We ran r²SCAN on CdMnSn2O7 [Cmcm] and found that its formation enthalpy is -1.78 eV atom⁻¹. We ran r²SCAN on MgIn3SiAs4P [C222] and found that its formation enthalpy is -0.39 eV atom⁻¹. We ran r²SCAN on W8Co8Si7 [Pm] (NSP calculation) and found that its formation enthalpy is -0.20 eV atom⁻¹. When Ni5RuPt5Cu [Pmmm] is calculated with r²SCAN, the formation enthalpy is -0.07 eV atom⁻¹. When Na2Li4Ti3Cl18 [R-3] is calculated with r2SCAN+rVV10, the formation enthalpy is -1.99 eV atom⁻¹. We ran r²SCAN on HgBeSe2 [I-42d] and found that its formation enthalpy is -0.57 eV atom⁻¹. We ran r²SCAN on scheelite-type CaZnF4 and found that its formation enthalpy is -3.40 eV atom⁻¹. We ran r²SCAN on MgNb2O5 [Cmcm] and found that its formation enthalpy is -2.75 eV atom⁻¹. When γ-Si3N4 [Fd-3m] is calculated with r²SCAN, the formation enthalpy is -1.11 eV atom⁻¹. In the lab, it shows a formation enthalpy of -776 kJ/mol (powder, oxide melt drop solution calorimetry). When MgZn8GeF20 [Cm] is calculated with HSE06, the formation enthalpy is -2.55 eV atom⁻¹. We ran PBEsol on BaZn(PO4)F [P2_1/c] and found that its formation enthalpy is -2.62 eV atom⁻¹. When TiWRe2 [Fm-3m] is calculated with PBEsol, the formation enthalpy is -0.34 eV atom⁻¹. When BaAu2O4 [Pnma] is calculated with r²SCAN, the formation enthalpy is -1.08 eV atom⁻¹. When CsLaF4 [Pnma] is calculated with r²SCAN, the formation enthalpy is -3.99 eV atom⁻¹. When Na5IO6 [C2/m] is calculated with r²SCAN, the formation enthalpy is -1.46 eV atom⁻¹. When Ti2V5W5Cd6 [Pmm2] is calculated with r²SCAN, the formation enthalpy is -0.03 eV atom⁻¹. We ran r²SCAN on Mn4ScN5 [P3m1] and found that its formation enthalpy is -0.74 eV atom⁻¹. We ran r²SCAN on Mn8Ge [I4/mmm] and found that its formation enthalpy is -0.04 eV atom⁻¹. When FeIr(BO3)2 [R-3] is calculated with r2SCAN+U, the formation enthalpy is -1.94 eV atom⁻¹. When Tl2Ca4Te5 [P-3m1] is calculated with r²SCAN, the formation enthalpy is -1.49 eV atom⁻¹. When Sn3BN3 [P63/m] is calculated with r²SCAN, the formation enthalpy is -0.19 eV atom⁻¹. When Na3BO3 [P2_1/c] is calculated with r²SCAN, the formation enthalpy is -2.14 eV atom⁻¹. When PdCd [P4/mmm] is calculated with r²SCAN, the formation enthalpy is -0.46 eV atom⁻¹. When Ni2PtN [Cmcm] is calculated with PBEsol, the formation enthalpy is 0.21 eV atom⁻¹.